When LiBC (P63/mmc) is calculated with Boltzmann equation in r2SCAN+rVV10, the share of the lattice thermal conductivity that is tunnelling between modes at 300 K by the Boltzmann equation in r2SCAN is 0.36 %, the ratio of the best direction's lattice thermal conductivity to the worst's at 300 K by the Boltzmann equation in r2SCAN is 4.74, the lattice thermal conductivity in its worst direction at 300 K by the Boltzmann equation in r2SCAN is 28.08 W/(m K), the mean width of the phonons, as a share of their frequency, at 300 K by the Boltzmann equation in r2SCAN is 0.66 % and the mean lattice thermal conductivity at 300 K by the Boltzmann equation in r2SCAN is 98.16 W/(m K).
We ran Boltzmann equation in r2SCAN on orthorhombic zinc silicon nitride and found that its share of the lattice thermal conductivity that is tunnelling between modes at 300 K by the Boltzmann equation in r2SCAN is 0.41 %, its ratio of the best direction's lattice thermal conductivity to the worst's at 300 K by the Boltzmann equation in r2SCAN is 1.18, its lattice thermal conductivity in its worst direction at 300 K by the Boltzmann equation in r2SCAN is 50.80 W/(m K), its mean width of the phonons, as a share of their frequency, at 300 K by the Boltzmann equation in r2SCAN is 0.75 %, its mean lattice thermal conductivity at 300 K by the Boltzmann equation in r2SCAN is 54.47 W/(m K) and its mean lattice thermal conductivity in r2SCAN at 300 K in grains of 20 nm is 4.76 W/(m K).
We ran Boltzmann equation in r2SCAN on Ta2Ni3Se8 (Pbam) and found that its share of the lattice thermal conductivity that is tunnelling between modes at 300 K by the Boltzmann equation in r2SCAN is 0.96 %, its ratio of the best direction's lattice thermal conductivity to the worst's at 300 K by the Boltzmann equation in r2SCAN is 8.18, its lattice thermal conductivity in its worst direction at 300 K by the Boltzmann equation in r2SCAN is 2.33 W/(m K), its mean width of the phonons, as a share of their frequency, at 300 K by the Boltzmann equation in r2SCAN is 0.82 % and its mean lattice thermal conductivity at 300 K by the Boltzmann equation in r2SCAN is 8.38 W/(m K).
When orthorhombic bismuth triselenide is calculated with Boltzmann equation in r2SCAN+rVV10, the share of the lattice thermal conductivity that is tunnelling between modes at 300 K by the Boltzmann equation in r2SCAN is 18.10 %, the mean width of the phonons, as a share of their frequency, at 300 K by the Boltzmann equation in r2SCAN is 3.76 % and the mean lattice thermal conductivity at 300 K by the Boltzmann equation in r2SCAN is 0.92 W/(m K). As measured, Bi2Se3 (R-3m) has a thermal conductivity of 1.8 W/(m K) (300 K, less the electrons' part).
We ran Boltzmann equation in r2SCAN+rVV10 on CdIn2GeAs4 (I-42m) and found that its share of the lattice thermal conductivity that is tunnelling between modes at 300 K by the Boltzmann equation in r2SCAN is 0.87 %, its ratio of the best direction's lattice thermal conductivity to the worst's at 300 K by the Boltzmann equation in r2SCAN is 1.08, its lattice thermal conductivity in its worst direction at 300 K by the Boltzmann equation in r2SCAN is 9.30 W/(m K), its mean width of the phonons, as a share of their frequency, at 300 K by the Boltzmann equation in r2SCAN is 1.13 % and its mean lattice thermal conductivity in r2SCAN with dispersion forces at 300 K is 9.78 W/(m K).
We ran Boltzmann equation in r2SCAN on Mg3ZnO4 (Cm) and found that its share of the lattice thermal conductivity that is tunnelling between modes at 300 K by the Boltzmann equation in r2SCAN is 1.00 %, its ratio of the best direction's lattice thermal conductivity to the worst's at 300 K by the Boltzmann equation in r2SCAN is 1.35, its lattice thermal conductivity in its worst direction at 300 K by the Boltzmann equation in r2SCAN is 30.66 W/(m K), its mean width of the phonons, as a share of their frequency, at 300 K by the Boltzmann equation in r2SCAN is 0.70 %, its mean lattice thermal conductivity at 300 K by the Boltzmann equation in r2SCAN is 34.69 W/(m K) and its mean lattice thermal conductivity in r2SCAN at 300 K in grains of 20 nm is 10.7 W/(m K).
We ran Boltzmann equation in r2SCAN on BaZnCl4 (Pbcn, #60) and found that its share of the lattice thermal conductivity that is tunnelling between modes at 300 K by the Boltzmann equation in r2SCAN is 25.00 %, its ratio of the best direction's lattice thermal conductivity to the worst's at 300 K by the Boltzmann equation in r2SCAN is 1.52, its lattice thermal conductivity in its worst direction at 300 K by the Boltzmann equation in r2SCAN is 0.62 W/(m K), its mean width of the phonons, as a share of their frequency, at 300 K by the Boltzmann equation in r2SCAN is 5.00 % and its mean lattice thermal conductivity in r2SCAN at 300 K is 0.75 W/(m K).
When molybdenum(IV) selenide (R3m, #160) is calculated with Boltzmann equation in r2SCAN+rVV10 (remark: relaxed again to a volume 10% larger than its try's), the share of the lattice thermal conductivity that is tunnelling between modes at 300 K by the Boltzmann equation in r2SCAN is 0.07 %, the ratio of the best direction's lattice thermal conductivity to the worst's at 300 K by the Boltzmann equation in r2SCAN is 19.61, the lattice thermal conductivity in its worst direction at 300 K by the Boltzmann equation in r2SCAN is 2.53 W/(m K), the mean width of the phonons, as a share of their frequency, at 300 K by the Boltzmann equation in r2SCAN is 0.31 % and the mean lattice thermal conductivity at 300 K by the Boltzmann equation in r2SCAN is 33.98 W/(m K). Experimentally, MoSe2 (P63/mmc) has a thermal conductivity of 30 W/(m K) (in the basal plane, 295 K, frequency-domain magneto-optical Kerr effect).
When MgCdZn2Se4 (I-42m, #121) is calculated with Boltzmann equation in r2SCAN, the share of the lattice thermal conductivity that is tunnelling between modes at 300 K by the Boltzmann equation in r2SCAN is 1.78 %, the ratio of the best direction's lattice thermal conductivity to the worst's at 300 K by the Boltzmann equation in r2SCAN is 1.09, the lattice thermal conductivity in its worst direction at 300 K by the Boltzmann equation in r2SCAN is 6.98 W/(m K), the mean width of the phonons, as a share of their frequency, at 300 K by the Boltzmann equation in r2SCAN is 1.02 % and the mean lattice thermal conductivity in r2SCAN at 300 K is 7.4 W/(m K).
When zircon-type yttrium orthoarsenate (I41/amd, #141) is calculated with Boltzmann equation in r2SCAN, the share of the lattice thermal conductivity that is tunnelling between modes at 300 K by the Boltzmann equation in r2SCAN is 3.33 %, the ratio of the best direction's lattice thermal conductivity to the worst's at 300 K by the Boltzmann equation in r2SCAN is 1.62, the lattice thermal conductivity in its worst direction at 300 K by the Boltzmann equation in r2SCAN is 11.11 W/(m K), the mean width of the phonons, as a share of their frequency, at 300 K by the Boltzmann equation in r2SCAN is 1.23 % and the mean lattice thermal conductivity at 300 K by the Boltzmann equation in r2SCAN is 13.40 W/(m K).
We ran Boltzmann equation in r2SCAN on barium yttrium oxide (Pnma, #62) and found that its share of the lattice thermal conductivity that is tunnelling between modes at 300 K by the Boltzmann equation in r2SCAN is 7.00 %, its ratio of the best direction's lattice thermal conductivity to the worst's at 300 K by the Boltzmann equation in r2SCAN is 2.55, its lattice thermal conductivity in its worst direction at 300 K by the Boltzmann equation in r2SCAN is 3.38 W/(m K), its mean width of the phonons, as a share of their frequency, at 300 K by the Boltzmann equation in r2SCAN is 2.10 % and its mean lattice thermal conductivity in r2SCAN at 300 K is 5.32 W/(m K). Experimentally, it has a thermal conductivity of 3.1 W/(m K) (orthorhombic, 298 K).
We ran Boltzmann equation in r2SCAN on AgCuZnSnTe4 (I-4, #82) and found that its share of the lattice thermal conductivity that is tunnelling between modes at 300 K by the Boltzmann equation in r2SCAN is 2.26 % and its mean width of the phonons, as a share of their frequency, in r2SCAN at 300 K is 2.1 %.
When BaSi4O9 (P321) is calculated with Boltzmann equation in r2SCAN, the share of the lattice thermal conductivity that is tunnelling between modes at 300 K by the Boltzmann equation in r2SCAN is 10.42 % and the mean width of the phonons, as a share of their frequency, at 300 K by the Boltzmann equation in r2SCAN is 0.80 %.
We ran Boltzmann equation in r2SCAN on calcio-olivine (C2S) and found that its share of the lattice thermal conductivity that is tunnelling between modes at 300 K by the Boltzmann equation in r2SCAN is 5.75 %, its ratio of the best direction's lattice thermal conductivity to the worst's at 300 K by the Boltzmann equation in r2SCAN is 1.70, its lattice thermal conductivity in its worst direction at 300 K by the Boltzmann equation in r2SCAN is 5.24 W/(m K), its mean width of the phonons, as a share of their frequency, in r2SCAN at 300 K is 1.5 % and its mean lattice thermal conductivity at 300 K by the Boltzmann equation in r2SCAN is 7.42 W/(m K).
We ran Boltzmann equation in r2SCAN+rVV10 on InSe3 (P1) and found that its share of the lattice thermal conductivity that is tunnelling between modes at 300 K by the Boltzmann equation in r2SCAN is 5.25 %, its ratio of the best direction's lattice thermal conductivity to the worst's at 300 K by the Boltzmann equation in r2SCAN is 4.04, its lattice thermal conductivity in r2SCAN with dispersion forces at 300 K in the worst direction is 0.509 W/(m K) and its mean width of the phonons, as a share of their frequency, in r2SCAN with dispersion forces at 300 K is 2.2 %.
When Ca4ZrN4 (P-1, #2) is calculated with Boltzmann equation in r2SCAN, the share of the lattice thermal conductivity that is tunnelling between modes at 300 K by the Boltzmann equation in r2SCAN is 6.57 %, the ratio of the best direction's lattice thermal conductivity to the worst's at 300 K by the Boltzmann equation in r2SCAN is 1.17, the lattice thermal conductivity in its worst direction at 300 K by the Boltzmann equation in r2SCAN is 6.62 W/(m K), the mean width of the phonons, as a share of their frequency, at 300 K by the Boltzmann equation in r2SCAN is 1.63 %, the mean lattice thermal conductivity at 300 K by the Boltzmann equation in r2SCAN is 7.16 W/(m K) and the mean lattice thermal conductivity in r2SCAN at 300 K in grains of 20 nm is 3 W/(m K).
When CuGa2AsTe2 (I-4m2) is calculated with Boltzmann equation in r2SCAN+rVV10, the share of the lattice thermal conductivity that is tunnelling between modes at 300 K by the Boltzmann equation in r2SCAN is 0.39 %, the ratio of the lattice thermal conductivity in r2SCAN with dispersion forces at 300 K in the best direction to that in the worst is 1.62, the lattice thermal conductivity in r2SCAN with dispersion forces at 300 K in the worst direction is 9.88 W/(m K), the mean width of the phonons, as a share of their frequency, in r2SCAN with dispersion forces at 300 K is 0.7 % and the mean lattice thermal conductivity at 300 K by the Boltzmann equation in r2SCAN is 13.97 W/(m K).
We ran Boltzmann equation in r2SCAN on Ti3GeO8 (P-43m) and found that its share of the lattice thermal conductivity that is tunnelling between modes at 300 K by the Boltzmann equation in r2SCAN is 29.57 %, its ratio of the best direction's lattice thermal conductivity to the worst's at 300 K by the Boltzmann equation in r2SCAN is 1.00, its lattice thermal conductivity in r2SCAN at 300 K in the worst direction is 3.35 W/(m K), its mean width of the phonons, as a share of their frequency, at 300 K by the Boltzmann equation in r2SCAN is 5.36 % and its mean lattice thermal conductivity at 300 K by the Boltzmann equation in r2SCAN is 3.35 W/(m K).
We ran Boltzmann equation in r2SCAN on SrSc2S4 (Pnma) and found that its share of the lattice thermal conductivity that is tunnelling between modes at 300 K by the Boltzmann equation in r2SCAN is 8.67 %, its ratio of the best direction's lattice thermal conductivity to the worst's at 300 K by the Boltzmann equation in r2SCAN is 2.18, its lattice thermal conductivity in its worst direction at 300 K by the Boltzmann equation in r2SCAN is 2.71 W/(m K), its mean width of the phonons, as a share of their frequency, at 300 K by the Boltzmann equation in r2SCAN is 1.40 % and its mean lattice thermal conductivity in r2SCAN at 300 K is 3.8 W/(m K).
We ran Boltzmann equation in r2SCAN on Cd6PtO8 (Fm-3m, #225) and found that its share of the lattice thermal conductivity that is tunnelling between modes at 300 K by the Boltzmann equation in r2SCAN is 6.98 %, its ratio of the best direction's lattice thermal conductivity to the worst's at 300 K by the Boltzmann equation in r2SCAN is 1.00, its lattice thermal conductivity in its worst direction at 300 K by the Boltzmann equation in r2SCAN is 5.29 W/(m K), its mean width of the phonons, as a share of their frequency, at 300 K by the Boltzmann equation in r2SCAN is 3.88 % and its mean lattice thermal conductivity in r2SCAN at 300 K is 5.29 W/(m K).
When ZnBeGe2N4 (I-4, #82) is calculated with Boltzmann equation in r2SCAN, the share of the lattice thermal conductivity that is tunnelling between modes at 300 K by the Boltzmann equation in r2SCAN is 0.20 %, the ratio of the best direction's lattice thermal conductivity to the worst's at 300 K by the Boltzmann equation in r2SCAN is 1.22, the lattice thermal conductivity in its worst direction at 300 K by the Boltzmann equation in r2SCAN is 47.41 W/(m K), the mean width of the phonons, as a share of their frequency, at 300 K by the Boltzmann equation in r2SCAN is 0.34 % and the mean lattice thermal conductivity at 300 K by the Boltzmann equation in r2SCAN is 50.85 W/(m K).
We ran Boltzmann equation in r2SCAN on Ca2Pt3O8 (R-3m, #166) and found that its share of the lattice thermal conductivity that is tunnelling between modes at 300 K by the Boltzmann equation in r2SCAN is 0.81 %, its ratio of the best direction's lattice thermal conductivity to the worst's at 300 K by the Boltzmann equation in r2SCAN is 2.01, its lattice thermal conductivity in its worst direction at 300 K by the Boltzmann equation in r2SCAN is 16.08 W/(m K), its mean width of the phonons, as a share of their frequency, in r2SCAN at 300 K is 0.7 % and its mean lattice thermal conductivity in r2SCAN at 300 K is 26.87 W/(m K).
We ran Boltzmann equation in r2SCAN on Cu2AlBS4 (I-4) and found that its share of the lattice thermal conductivity that is tunnelling between modes at 300 K by the Boltzmann equation in r2SCAN is 2.00 %, its ratio of the best direction's lattice thermal conductivity to the worst's at 300 K by the Boltzmann equation in r2SCAN is 1.19, its lattice thermal conductivity in its worst direction at 300 K by the Boltzmann equation in r2SCAN is 6.73 W/(m K), its mean width of the phonons, as a share of their frequency, at 300 K by the Boltzmann equation in r2SCAN is 2.00 % and its mean lattice thermal conductivity in r2SCAN at 300 K is 7.17 W/(m K).
We ran Boltzmann equation in r2SCAN on K3Y(BO3)2 (Pnnm, #58) and found that its share of the lattice thermal conductivity that is tunnelling between modes at 300 K by the Boltzmann equation in r2SCAN is 43.81 %, its ratio of the best direction's lattice thermal conductivity to the worst's at 300 K by the Boltzmann equation in r2SCAN is 1.47, its lattice thermal conductivity in its worst direction at 300 K by the Boltzmann equation in r2SCAN is 0.81 W/(m K), its mean width of the phonons, as a share of their frequency, at 300 K by the Boltzmann equation in r2SCAN is 7.62 % and its mean lattice thermal conductivity in r2SCAN at 300 K is 1.03 W/(m K).
When chalcopyrite zinc germanium diarsenide is calculated with Boltzmann equation in r2SCAN, the share of the lattice thermal conductivity that is tunnelling between modes at 300 K by the Boltzmann equation in r2SCAN is 1.25 %, the ratio of the best direction's lattice thermal conductivity to the worst's at 300 K by the Boltzmann equation in r2SCAN is 1.05, the lattice thermal conductivity in its worst direction at 300 K by the Boltzmann equation in r2SCAN is 19.30 W/(m K), the mean width of the phonons, as a share of their frequency, at 300 K by the Boltzmann equation in r2SCAN is 0.69 % and the mean lattice thermal conductivity in r2SCAN at 300 K is 19.6 W/(m K). Experiment gives it a thermal conductivity of 11 W/(m K) (300 K).
When cadmium germanium nitride (Pna21, #33) is calculated with Boltzmann equation in r2SCAN, the share of the lattice thermal conductivity that is tunnelling between modes at 300 K by the Boltzmann equation in r2SCAN is 0.50 %, the ratio of the best direction's lattice thermal conductivity to the worst's at 300 K by the Boltzmann equation in r2SCAN is 1.18, the lattice thermal conductivity in its worst direction at 300 K by the Boltzmann equation in r2SCAN is 23.37 W/(m K), the mean width of the phonons, as a share of their frequency, at 300 K by the Boltzmann equation in r2SCAN is 0.74 % and the mean lattice thermal conductivity at 300 K by the Boltzmann equation in r2SCAN is 26.11 W/(m K).
When YSiH (Cmcm, #63) is calculated with Boltzmann equation in r2SCAN, the share of the lattice thermal conductivity that is tunnelling between modes at 300 K by the Boltzmann equation in r2SCAN is 0.43 % and the mean width of the phonons, as a share of their frequency, at 300 K by the Boltzmann equation in r2SCAN is 0.69 %.
When HfTi2N4 (Cmcm, #63) is calculated with Boltzmann equation in r2SCAN, the share of the lattice thermal conductivity that is tunnelling between modes at 300 K by the Boltzmann equation in r2SCAN is 8.17 % and the mean width of the phonons, as a share of their frequency, at 300 K by the Boltzmann equation in r2SCAN is 3.21 %.
When LiGd2RuO6 (P21/c, #14) is calculated with Boltzmann equation in r2SCAN, the share of the lattice thermal conductivity that is tunnelling between modes at 300 K by the Boltzmann equation in r2SCAN is 10.11 % and the mean width of the phonons, as a share of their frequency, in r2SCAN at 300 K is 3.1 %.
When Ba2ZnP2 (Ibam) is calculated with Boltzmann equation in r2SCAN+rVV10, the share of the lattice thermal conductivity that is tunnelling between modes at 300 K by the Boltzmann equation in r2SCAN is 6.00 %, the ratio of the best direction's lattice thermal conductivity to the worst's at 300 K by the Boltzmann equation in r2SCAN is 1.53, the lattice thermal conductivity in its worst direction at 300 K by the Boltzmann equation in r2SCAN is 1.72 W/(m K), the mean width of the phonons, as a share of their frequency, at 300 K by the Boltzmann equation in r2SCAN is 2.60 % and the mean lattice thermal conductivity in r2SCAN with dispersion forces at 300 K is 2.18 W/(m K).
When chalcopyrite Ga2AsP is calculated with Boltzmann equation in r2SCAN+rVV10, the share of the lattice thermal conductivity that is tunnelling between modes at 300 K by the Boltzmann equation in r2SCAN is 0.64 %, the ratio of the best direction's lattice thermal conductivity to the worst's at 300 K by the Boltzmann equation in r2SCAN is 1.03, the lattice thermal conductivity in its worst direction at 300 K by the Boltzmann equation in r2SCAN is 40.54 W/(m K), the mean width of the phonons, as a share of their frequency, at 300 K by the Boltzmann equation in r2SCAN is 0.53 % and the mean lattice thermal conductivity at 300 K by the Boltzmann equation in r2SCAN is 41.44 W/(m K). Experimentally, GaP0.5As0.5 (alloy, F-43m) has a thermal conductivity of 0.14 W/(cm K), or 14 W/(m K) (polycrystal, 273 K, Te-, Se- or Si-doped, n = 2-4e18 cm-3).
When Cu2InGaTe4 (I-4) is calculated with Boltzmann equation in r2SCAN+rVV10, the share of the lattice thermal conductivity that is tunnelling between modes at 300 K by the Boltzmann equation in r2SCAN is 1.06 %, the ratio of the best direction's lattice thermal conductivity to the worst's at 300 K by the Boltzmann equation in r2SCAN is 1.07, the lattice thermal conductivity in its worst direction at 300 K by the Boltzmann equation in r2SCAN is 8.17 W/(m K), the mean width of the phonons, as a share of their frequency, at 300 K by the Boltzmann equation in r2SCAN is 1.21 % and the mean lattice thermal conductivity at 300 K by the Boltzmann equation in r2SCAN is 8.56 W/(m K).